Calculated properties

In the lab, Ga2AlN3 (alloy, P63mc) shows a band gap of 4.09 eV (film, photoluminescence peak). Ga₂AlN₃ (No. 71) (+1% uniaxial strain along [001], other dimensions held) was studied in optB88-vdW, where its computed energy gap equals 1.10 eV.

RuCo2NiSi8 (Pmmm) was studied in GGA-PBEsol, where its computed energy gap equals 0.00 eV.

Ba₂CuS₃ (No. 174) (at 3 GPa) was studied in GGA-PBEsol (remark: doubtful: the average over energy may be far from the value at the Fermi level itself, and can even change the other way), where its density of electronic states g(E) within roughly 0.2 eV on either side of the Fermi level equals 0.966 states/eV per atom.

ordered Hf₀.₇₅Zr₀.₂₅O₂ (No. 115) was studied in GGA-PBEsol, where its ε(0) equals 60.3.

Within PET-OMat-S+D3(BJ) (machine-learned potential), ScAsSe₂Te (No. 160) is found to have an enthalpy of formation of -0.74 eV per atom.

Within GGA-PBEsol, PbSnSbF (No. 38) (remark: doubtful: it includes the strain energy of another functional's geometry) is found to have an enthalpy of formation of -0.59 eV per atom.

ordered W₀.₅Mo₀.₅N (No. 156) was studied in GGA-PBE (remark: without LO-TO splitting), where its highest optical phonon frequency at Γ equals 704 cm-1.

As measured, GaP (F-43m) has a smallest direct gap of 2.9 eV (300 K). Within PBE+D3(BJ), gallium phosphide (No. 166) is found to have a computed minimum vertical band gap of 1.210 eV.

HgMg₃S₂Se₂ (No. 156) was studied in MACE-MPA-0 (machine-learned potential), where its compression modulus equals 49 GPa.

Pb2Sn3C5 (C2) was studied in MACE-MPA-0 (machine-learned potential), where its enthalpy of formation equals 1.02 eV per atom.

Ti₂CN (No. 123) was studied in GGA-PBEsol (remark: without LO-TO splitting), where its highest optical phonon frequency at Γ equals 609 cm-1.

RuCoNiAl₆ (No. 156) was studied in GGA-PBEsol, where its ρ_calc equals 4.556 g/cm3, its ⟨dNN⟩ equals 2.439 Å, its lattice parameter a equals 4.028 Å, its c lattice constant equals 9.871 Å and its avg. 1NN shell distance (Al site) equals 2.681 Å.

In experiments on Si (Fd-3m), the Poisson's ratio is 0.279, the Knoop hardness is 1150 kgf/mm² (diamond, 300 K), the longitudinal speed of sound is 8.43 km/s (approximate), the transverse speed of sound is 5.35 km/s (298 K, isotropic average from elastic moduli) and the Debye temperature is 645 K (diamond, 300 K). Within rVV10, diamond cubic silicon is found to have a ν (Hill average) of 0.209, a theoretical Vickers hardness (Hv, empirical model) of 9.492 GPa, a polycrystalline longitudinal sound velocity of 8.691 km/s, a polycrystalline transverse sound velocity of 5.273 km/s and a Debye temperature from elastic constants of 632.6 K.

Within PBE+D3(BJ), TiSnS₄ (No. 156) (at 0.5 GPa) is found to have an average volume per atom of 20.3 Å³ per atom.

Within GGA-PBEsol, Mo₂Ir (No. 225) (on the lattice of Mo2Co) is found to have a density of electronic states g(E) within roughly 0.2 eV on either side of the Fermi level of 0.771 states/eV per atom and a mean Fermi speed of 4.724 10⁵ m/s.

Within GW (G₀W₀@PBEsol), B5AlN6 (R3) is found to have a computed minimum vertical band gap of 7.219 eV.